[r2SCAN+rVV10] Pb2LaNbO6 (I4/m): V/N = 15.2 Å³/atom
[r2SCAN+D3(BJ)] Pt2S3Te (P3m1), (0001) plane strained biaxially by -1.5%: V/N = 20.1 Å³/atom
[SOGGA] LaZnAsN (R3m): V/N = 19.8 Å³/atom
[MACE-MPA-0 (machine-learned potential)] MgYAuGa (F-43m), +1% uniaxial strain along [110]: V/N = 20.8 Å³/atom
[DFT-PBEsol] HfTaNb7 (Cm): V/N = 17.9 Å³/atom
[DFT-r2SCAN] InSiCN (P3m1): V/N = 12.6 Å³/atom
[DFT-PBEsol] In3AlSb2As2 (C2): V/N = 29.7 Å³/atom
[r2SCAN+D3(BJ)] Ca4O4BrCl3 (Cm): V/N = 19.8 Å³/atom
[MACE-MPA-0+D3(BJ) (machine-learned potential)] B7As2Sb5 (R3m): V/N = 16.9 Å³/atom
[optB88-vdW] Ru3Ir2Ag (P3m1): V/N = 14.7 Å³/atom
[r2SCAN+rVV10] GeSb3 (R-3m): V/N = 28.2 Å³/atom
[LAK] BaSrAsBr (R3m): V/N = 37.0 Å³/atom
[PET-OMat-S (machine-learned potential)] Rb2SnCl6 (R-3): V/N = 31.8 Å³/atom [measured: Rb2SnCl6 (Fm-3m): volume = 28.94 Å³/atom (diffraction)]
[DFT-PBEsol] LaCu2Ge2 (I4/mmm): V/N = 17.6 Å³/atom
[DFT-r2SCAN] MgGa2HfO6 (R3), -1.2% [11-20] uniaxial strain: V/N = 10.4 Å³/atom
[DFT-r2SCAN] Sr3Ag2Sn2P4 (P-3m1): V/N = 24.7 Å³/atom
[optB88-vdW] KAuC2 (P42/mmc): V/N = 24.7 Å³/atom
[DFT-PBEsol] chalcopyrite CuGaTe2 (I-42d): V/N = 26.8 Å³/atom
[DFT-r2SCAN] TiPtPd2 (P4/mmm): V/N = 14.8 Å³/atom
[PET-OMat-S (machine-learned potential)] MgZn3Se4 (Pm): V/N = 24.5 Å³/atom
[PET-OMat-S (machine-learned potential)] WNb (P21/m): V/N = 17.1 Å³/atom
[DFT-HSE06] La2GaTe (P4/mmm): V/N = 32.6 Å³/atom
[DFT-PBEsol] InAl2PAs2 (I-4m2): V/N = 23.6 Å³/atom
[r2SCAN+D3(BJ)] rhombohedral ZnIn2S4 (R3m), (0001) plane strained biaxially by +0.5%: V/N = 22.8 Å³/atom [measured: unstrained ZnIn2S4 (R3m): volume = 22.65 Å³/atom (diffraction)]
[DFT (LDA)] CsPN2 (Fd-3m): V/N = 13.5 Å³/atom
[DFT-r2SCAN] SrPbHf2S4O2 (Imm2): V/N = 20.7 Å³/atom
[MACE-MPA-0+D3(BJ) (machine-learned potential)] Cd3ZnS3Te (Pm), (010) plane strained biaxially by +1%: V/N = 26.1 Å³/atom
[HSEsol] Ga5N2P2Sb (R3m): V/N = 17.6 Å³/atom
[DFT-HSE06] MgMnPt2 (Pmmm): V/N = 15.4 Å³/atom
[PET-OMat-S (machine-learned potential)] La2Pt2SbP (P3m1): V/N = 23.6 Å³/atom
[BEEF-vdW] Cu2C4N2H4IBr (P1): V/N = 16.1 Å³/atom
[DFT-HSE06] AgCu5 (P4/mmm), under an applied pressure of 20 GPa: V/N = 11.5 Å³/atom